Calculated properties

| compound | space group | system | method | result | observed |
|---|---|---|---|---|---|
| Ba2 O6 Sn1 Zr1 | Fm-3m | +1.2% shear strain between [001] and [110] | DFT-PBEsol | strain energy Es 0.564 meV per atom; shearing stress 1.067 GPa | - |
| ordered In0.5Ga0.5Sb | P3m1 | -3% uniaxial strain along [1-100] | DFT-PBE | lowest ω_opt(Γ) (< 0 if imaginary) 31.14 cm-1 | - |
| LaYAl2O6 | I-42m | -3.6% uniaxial strain along [100] | DFT (LDA) | hole conductivity effective mass (directional harmonic mean) 0.953 m_0 | - |
| ordered In0.5Ga1.5O3 | R3 | -1.5% uniaxial strain along [0001] | DFT-PBEsol | electron band mass 0.20 m_0 | - |
| O4 Ta1 V1 | I4_1md | - | DFT-r2SCAN | magnetic moment per atom 0.3 μ_B/atom | - |
| cubic RbCaCl3 | - | - | DFT-PBE | νH 0.267; speed of sound (longitudinal, polycrystalline) 4.158 km/s; polycrystalline shear wave velocity 2.346 km/s; ΘD (elastic) 244.6 K | - |
| Al5 Co1 Ti1 W1 | P4/mmm | - | DFT-r2SCAN | calculated band gap 0.0 eV | - |
| Mn1 Rb2 S2 | Ibam | - | SevenNet-l3i5 (machine-learned potential) | cell volume per atom 30 Å³ per atom | volume = 29.44 Å³/atom (diffraction) |